Computed values

cubic perovskite CsPbI3
functional: GW (G0W0@PBE)
computed electronic band gap: 2.07 eV

BiScAl2O6 in I-42m, at 8 GPa
functional: LDA
direction-averaged hole mass mh (harmonic mean): 0.871 mₑ

NiCu2Al in F-43m, no. 216, at a pressure of 1.5 GPa
functional: EAM (force field)
lowest zone-center optical phonon frequency (negative if imaginary): 173.8 cm⁻¹

AlP in P63/mmc, no. 194
functional: r2SCAN+rVV10
lowest zone-center optical phonon frequency (negative if imaginary): -93.60 cm⁻¹

ferroelectric LiNbO3 in R3c, no. 161, biaxial ε∥ = -0.75%, (0001) plane
functional: MACE-MPA-0 (machine-learned potential)
mean atomic volume: 11.1 Å^3/atom
experiment: unstrained LiNbO3 (R3c): volume 10.62 Å³/atom (300 K, diffraction)

SrMnTiSe4 in Imma, no. 74
functional: LDA
remark: doubtful: it includes the strain energy of another functional's geometry
heat of formation: -0.98 eV per atom

Mn5FeO8 in Cm, no. 8
functional: r²SCAN
net magnetization: 0.07 μB per atom

ordered GaP0.5Sb0.25As0.25 in Cm, no. 8, biaxial ε∥ = +2.4%, (001) plane
functional: PET-OMAD-S (machine-learned potential)
E(ε) − E(0): 9.461 meV atom⁻¹
average in-plane normal stress (+ tensile, − compressive): 2.714 GPa